Simulation summary

TiNbPtAl5 (Pmm2); HISS; V/N: 15 Å3/atom
In4Al3P6Sb (Cm), +3% [001]/[010] shear strain; GW (G₀W₀@PBEsol); calculated smallest valence-to-conduction band gap at the same k-point: 1.655 eV
LiBeSb (F-43m); r2SCAN+D3(BJ); formation energy per atom: -0.2 eV per atom
RbAg2YCl6 (R-3); TM (remark: doubtful); hole conductivity effective mass (directional harmonic mean): 3.317 m0
Ba2ScNaO4 (P4/mmm); HSE06; calculated smallest valence-to-conduction band gap at the same k-point: 1.993 eV
Cs2KAlCl6 (Fm-3m); PBEsol+D3(BJ); ⟨ε_∞⟩: 2.745; mean long-wavelength refractive index: 1.657; extraordinary minus ordinary refractive index: 0.000
InSe (Pnnm); r2SCAN; lowest zone-center optical phonon frequency (negative if imaginary): 36.33 cm^-1; ⟨ε_∞⟩: 9.733; mean long-wavelength refractive index: 3.120; vs experiment: InSe (R3m): electronic permittivity 7.4 (in the basal plane)
strontium aluminate (Pnma); SevenNet-0 (machine-learned potential); lowest zone-center optical phonon frequency (negative if imaginary): 95.94 cm^-1